Simulation summary

DFT-HSE06 predicts that cubic LuMn6Se8 (Fm-3m) (remark: not the ground state) has a total magnetic moment per atom of 1.93 μ_B/atom.
r2SCAN+rVV10 gives orthorhombic CrBrI2 (Amm2) (remark: not the ground state) a total magnetic moment per atom of 0.75 μ_B/atom.
DFT-PBEsol gives orthorhombic V2TaNbO8 (Cmm2) (spins ferromagnetic) a total magnetic moment per atom of 0.33 μ_B/atom.
rev-vdW-DF2 predicts that tetragonal NiO (I4/mmm) (spins 120° spiral) has a total magnetic moment per atom of 0.00 μ_B/atom.
DFT (LDA) gives trigonal SnVS2Se2 (P-3m1) a total magnetic moment per atom of 0.13 μ_B/atom.
DFT (LDA) predicts that orthorhombic Zn2MnPN4 (Amm2) has a total magnetic moment per atom of 0.00 μ_B/atom.
DFT-PBEsol gives tetragonal ZrMn2Zn3 (P4/mmm) (remark: not the ground state) a total magnetic moment per atom of 1.00 μ_B/atom.
Experimentally, unstrained EuZnIn (alloy, Imma) has a saturation moment per atom of 2.333 μB (in a saturating field, 5 K, magnetisation). DFT-HSE06 gives orthorhombic EuZnIn (Imm2) (+0.8% biaxial strain in the (001) plane) a total magnetic moment per atom of 2.40 μ_B/atom.
DFT-PBEsol predicts that cubic ScMn2 (Fd-3m) (remark: doubtful) has a total magnetic moment per atom of 0.11 μ_B/atom.
HLE16 predicts that orthorhombic CrRuP (Pnma) (+2.4% biaxial strain in the (001) plane, other dimensions held) has a total magnetic moment per atom of 0.00 μ_B/atom.
DFT-PBEsol predicts that monoclinic BaVAs2O8 (C2/m) (at 5 GPa) has a total magnetic moment per atom of 0.08 μ_B/atom.
DFT-r2SCAN predicts that orthorhombic Pt2FeNi (Imm2) has a total magnetic moment per atom of 1.16 μ_B/atom.
In the lab, unstrained NiPt (disordered, Fm-3m) shows a saturation moment per atom of 0.25 μB (disordered, vibrating sample magnetometer). DFT-r2SCAN predicts that NiPt (Amm2) (-0.5% uniaxial strain along [001]) has a total magnetic moment per atom of 0.63 μ_B/atom.
DFT-r2SCAN gives orthorhombic Fe5Co6Ga (Cmmm) a total magnetic moment per atom of 2.07 μ_B/atom.
r2SCAN-L predicts that cubic MnAl (Pm-3m) (+1% biaxial strain in the (110) plane, other dimensions held) has a total magnetic moment per atom of 0.98 μ_B/atom.
DFT-PBEsol gives cubic AgTlVF6 (F-43m) (-4.5% biaxial strain in the (111) plane, other dimensions held) a total magnetic moment per atom of 0.11 μ_B/atom.
DFT-HSE06 predicts that W2Mn3Au (P63/mmc) has a total magnetic moment per atom of 1.85 μ_B/atom.
r2SCAN-L gives cubic Fe4Ir8In3Ga (Pm-3m) a total magnetic moment per atom of 1.08 μ_B/atom.
DFT-HSE06 gives tetragonal Ti2Cu3 (P4/nmm) (+1.12% shear strain between [100] and [001]) a total magnetic moment per atom of 0.10 μ_B/atom.
HSE06+D3(BJ) gives orthorhombic W2VSnS8 (Imm2) (-2.25% biaxial strain in the (010) plane, other dimensions held) (remark: doubtful: the cells may be in different spin or electronic states, so their differences needn't come from the stated change) a total magnetic moment per atom of 0.11 μ_B/atom.
DFT-PBEsol gives tetragonal FeSi2 (I4/mmm) a total magnetic moment per atom of 0.17 μ_B/atom.
DFT-HSE06 predicts that tetragonal Fe2NiB (I-4) (+1% uniaxial strain along [001], other dimensions held) has a total magnetic moment per atom of 1.59 μ_B/atom.
DFT (LDA) predicts that MnP2Se2 (P-3m1) has a total magnetic moment per atom of 0.40 μ_B/atom.
PBEsol+SOC gives tetragonal Fe4Cd3Ge (P4/mmm) (on the lattice of Fe4Al3Ge) a total magnetic moment per atom of 0.62 μ_B/atom.
PBEsol+SOC predicts that TlMnF3 (Pm-3m) has a total magnetic moment per atom of 0.00 μ_B/atom.
DFT-PBEsol predicts that orthorhombic CrV2CN2 (Fmmm) (+1% biaxial strain in the (001) plane, other dimensions held) has a total magnetic moment per atom of 0.00 μ_B/atom.
WC predicts that tetragonal CrFe2Rh (I4/mmm) (remark: doubtful) has a total magnetic moment per atom of 0.54 μ_B/atom.
DFT-PBEsol predicts that cubic ScHfIrCo (F-43m) (+1% biaxial strain in the (110) plane) has a total magnetic moment per atom of 0.21 μ_B/atom.
DFT (LDA) gives orthorhombic Mn3Ir13 (Amm2) (remark: not the ground state) a total magnetic moment per atom of 0.38 μ_B/atom.
DFT-PBEsol predicts that tetragonal Ti2CrPt9 (P4/mmm) (-3% biaxial strain in the (110) plane, other dimensions held) has a total magnetic moment per atom of 0.27 μ_B/atom.
DFT-r2SCAN predicts that trigonal Cr2BiTe6 (P-31m) (spins alternating (0001) planes) has a total magnetic moment per atom of 0.00 μ_B/atom.
HISS gives monoclinic Sr2UCu2S5 (C2/m) a total magnetic moment per atom of 0.20 μ_B/atom.